Computed values

| Compound | Symmetry | Case | Method | Remark | Result | measured |
|---|---|---|---|---|---|---|
| bcc elemental iron(111) | - | 7.2 Å film | AM05 | - | magnetization M 2.41 Bohr magnetons per atom | - |
| ScVGe4 | F222 | (110) surface, 8.8 Å film | PBE | - | E$_{vac}$ − E$_F$ 4.05 eV | - |
| orthorhombic argentic fluoride | - | - | LDA | - | DOS within ~0.4 eV of E$_F$ 0.550 states/eV per atom | - |
| SnSeTe | P3m1 | (11-20) surface, 4.1 Å film | PET-OMAD-S (machine-learned potential) | - | surface energy σ 0.38 J m-2 | - |
| Ga2TeSe | P3m1 | sheet, 2 layers | PBE+D3(BJ) | - | calculated E$_{gap}$ 1.01 eV | GaTe0.5Se0.5 (alloy, monoclinic, C2/m): band gap 1.8 eV (nanostructure, photoluminescence) |
| AlCoRu(100) | I4mm, no. 107 | 4.3 Å film | PBEsol | doubtful | DOS within ~0.2 eV of E$_F$ 1.370 states/eV per atom; DOS spin polarization near E$_F$ -12.07 % | - |
| monoclinic InGaO3 | C2/m | (100) surface, 12.7 Å film | PBEsol | - | ionization energy 6.74 eV | - |
| Ag2InN2I | I-4m2 | - | PET-OMAD-S (machine-learned potential) | - | B$_0$ 101 GPa | - |